When YIr$_{2}$GeP in No. 107 is calculated with MACE-MPA-0 (machine-learned potential), the elastic constant C44 is 46.52 GPa, the Poisson's ratio (Hill average) is 0.325, the longitudinal speed of sound in a polycrystal is 4.694 km/s, the transverse speed of sound in a polycrystal is 2.390 km/s and the elastic Debye temperature is 311.9 K.
We ran r²SCAN on Ge in P43212 and found that its elastic constant C33 is 93.46 GPa, its elastic constant C44 is 56.78 GPa, its Poisson's ratio (Hill average) is 0.163, its Vickers hardness (empirical estimate) is 8.315 GPa, its longitudinal speed of sound in a polycrystal is 4.872 km/s and its transverse speed of sound in a polycrystal is 3.092 km/s. When Ge (Fd-3m) is measured, the Poisson's ratio is 0.28, the longitudinal speed of sound is 5.18 km/s (293 K) and the transverse speed of sound is 3.1 km/s (293 K). When Ge (diamond, Fd-3m) is measured, the Knoop hardness is 780 kgf/mm² (300 K).
When PtTe2 in P-3m1 (+2% biaxial strain in the (0001) plane) is calculated with HSE12s, the computed band gap is 0.00 eV. Experiment gives PtTe2 (1T monolayer, P-3m1) a band gap of 0.51 eV (monolayer, film, scanning tunneling spectroscopy).
When AgPd$_{5}$Cd$_{2}$ in No. 139 is calculated with PBEsol+SOC, the computed band gap is 0.00 eV.
We ran GGA-PBEsol on AuAg$_{4}$In in No. 65 and found that its volume is 17.4 Å³/atom.
When VMoNi4 in Pmmn is calculated with GGA-PBEsol, the density of states within about 0.4 eV of the Fermi level is 0.775 states/eV per atom.
We ran HSE06 on O10P2UZn2 in C2/m and found that its formation energy is -2.46 eV/atom.
We ran GGA-PBEsol on CaZrTeO$_{6}$ in No. 149 and found that its mean electron effective mass is 0.54 m_e.
When Ag2S4SbSn in P2/m is calculated with r²SCAN, the mean distance from the S site to its 6 nearest neighbours is 2.750 Å.
When K3Mg2F7 in I4/mmm (-2% biaxial strain in the (001) plane) is calculated with r²SCAN, the strain normal to the (001) plane is 1.228 %.
When Mn$_{3}$PtN in No. 115 is calculated with LDA, the density of states within about 0.4 eV of the Fermi level is 1.015 states/eV per atom, the shear modulus (Hill average) is 125.1 GPa, the Young's modulus (Hill average) is 305.7 GPa, the elastic constant C11 is 377.9 GPa, the elastic constant C12 is 76.17 GPa and the elastic constant C13 is 93.32 GPa.
When Ca$_{2}$FeO$_{3}$Cl in No. 129 is calculated with LDA, the density of states within about 0.4 eV of the Fermi level is 0.341 states/eV per atom, the spin polarisation near the Fermi level is -73.18 % and the largest spin moment on one atom is 3.668 μB. Measurements on it find an ordered moment of 3.89 μB (for Fe, at 4 K, by neutron diffraction, on a powder).
When NiAuAgIn$_{2}$ in No. 156 is calculated with PET-OMat-S (machine-learned potential) (remark: without LO-TO splitting), the highest zone-center phonon frequency is 192 cm-1.
We ran rev-vdW-DF2 on Mo$_{3}$S$_{2}$Se$_{4}$ in No. 8 (+0.75% biaxial strain in the (001) plane) and found that its volume is 19.8 Å³/atom.
When ordered W$_{1.5}$Mo$_{0.5}$Si in No. 42 (+1% uniaxial strain along [100]) is calculated with GGA-PBEsol, the volume is 14.4 Å³/atom.
When HfSn$_{2}$PtSe$_{8}$ in No. 10 is calculated with PET-OMat-S+D3(BJ) (machine-learned potential), the formation energy is -0.57 eV/atom.
We ran PET-OMat-S (machine-learned potential) on LaZrP$_{2}$ in No. 166 and found that its elastic constant C44 is 82.48 GPa, its Poisson's ratio (Hill average) is 0.257, its longitudinal speed of sound in a polycrystal is 5.628 km/s, its transverse speed of sound in a polycrystal is 3.220 km/s and its elastic Debye temperature is 378.2 K.
We ran PET-OMat-S (machine-learned potential) on CaAuP in No. 119 (remark: without LO-TO splitting) and found that its highest zone-center phonon frequency is 360 cm-1.
When C$_{10}$H$_{12}$N$_{4}$O$_{5}$Se in No. 1 is calculated with r2SCAN+D3(BJ) (remark: doubtful: two programs disagree under rVV10), the mean electron effective mass is 5.56 m_e.
When HfTaTeSSe$_{2}$ in No. 12 is calculated with r2SCAN+D3(BJ), the density of states within about 0.4 eV of the Fermi level is 0.368 states/eV per atom.
We ran GGA-PBEsol on ZrNbCu2Sn4 in Cmm2 (P4mm order) and found that its volume is 18.9 Å³/atom.
We ran SOGGA11 on Cu$_{4}$ZnAl in No. 2 (remark: doubtful: it includes the strain energy of another functional's geometry) and found that its formation energy is -0.07 eV/atom.
When tetragonal SrCuO$_{2}$ is calculated with LDA, the density of states within about 0.2 eV of the Fermi level is 0.181 states/eV per atom and the mean Fermi velocity is 6.665 10⁵ m/s.
We ran AM05 on chalcopyrite CuBSe$_{2}$ and found that its formation energy is -0.12 eV/atom.
When Pb4SnS3Se2 in I4/mmm (at 1 GPa) is calculated with LDA, the volume is 24.9 Å³/atom.
When CaIn2Pb in P4/mmm is calculated with AM05 (remark: doubtful: it includes the strain energy of another functional's geometry), the formation energy is -0.34 eV/atom.
We ran GGA-PBEsol on W2Ru5Pt in Amm2 (remark: without LO-TO splitting) and found that its highest zone-center phonon frequency is 250 cm-1.
When Cu$_{2}$Ge$_{2}$PBi$_{3}$ in No. 5 (on the lattice of Cu2Sn2PBi3) is calculated with GGA-PBEsol, the density of states within about 0.2 eV of the Fermi level is 0.250 states/eV per atom.
We ran HSE06+D3(BJ) on C38H40Cl6N6O2S2 in P-1 (at 2 GPa) and found that its computed smallest direct gap is 1.006 eV and its hole mass (harmonic mean over directions) is 0.819 m_e.
We ran vdW-DF-cx on NbPt in R-3m and found that its density of states within about 0.2 eV of the Fermi level is 0.791 states/eV per atom.
When LaOs$_{2}$Ga$_{2}$C in No. 123 is calculated with PET-OMAD-S (machine-learned potential), the elastic constant C44 is 63.99 GPa, the Poisson's ratio (Hill average) is 0.273, the longitudinal speed of sound in a polycrystal is 4.887 km/s, the transverse speed of sound in a polycrystal is 2.732 km/s and the elastic Debye temperature is 360.7 K.
We ran r²SCAN on Zn$_{8}$Si in No. 139 (on the lattice of Cu8Si) (remark: doubtful: the k-mesh, or the interpolation on it, may be too coarse) and found that its density of states within about 0.2 eV of the Fermi level is 0.231 states/eV per atom.